* lithium iron phosphide (LiFeP) (space group P4/nmm, No. 129): PBE a-axis lattice constant 3.691 Å, length of lattice vector c 5.860 Å [experimental value: a = 3.696 Å (single crystal)]
* strontium niobium oxide (SrNb3O6) (space group R3m, No. 160), Y at the Sr position (Y_Sr), 1 out of 7: PBEsol a-axis lattice constant 11.97 Å, length of lattice vector c 2.837 Å, ⟨d⟩ from the doped site to its 8 NNs 2.573 Å, ΔV_atom/V_atom -0.182 %
* GeSSe (space group P2/m, No. 10), isolated sheet, 3L: PBE+D3(BJ) mean nearest-neighbor separation 2.472 Å, out-of-plane distance between the outermost atoms 14.84 Å, average interlayer spacing 5.878 Å
* CsCl-type cobalt monoaluminide, Zn at the Al position (Zn_Al), doped with 25% zinc: LDA (VWN) density of states within about 0.4 eV of the Fermi energy 0.511 states/eV per atom
* intermetallic FePt2Hg (space group P4/mmm, No. 123), neutral Hg vacancy (V_Hg), calculated in a cell of 32 atoms: PBE density of states within about 0.4 eV of the Fermi energy 0.653 states/eV per atom, spin polarization ratio near the Fermi energy -46.82 %, max. atomic spin moment m_s 3.167 μ_B
* hafnium vanadium silicide (HfVSi4) (space group Amm2, No. 38), (010) surface, thickness t = 7.1 Å: PBE valence band maximum below the vacuum level 4.58 eV
* ordered Si0.5Ge0.5 (space group Cm, No. 8), As at the Ge position (As_Ge) (site 3 of 5), doped with 20% arsenic: PBEsol cell length b 3.946 Å, length of lattice vector c 5.538 Å, ⟨d⟩ from the doped site to its 4 NNs 2.430 Å, ΔV_atom/V_atom -0.261 %
* SnCuPF (space group P4/mmm, No. 123), Ag at the Cu position (Ag_Cu), doped with 12.5% silver: r²SCAN density of states within about 0.4 eV of the Fermi energy 0.146 states/eV per atom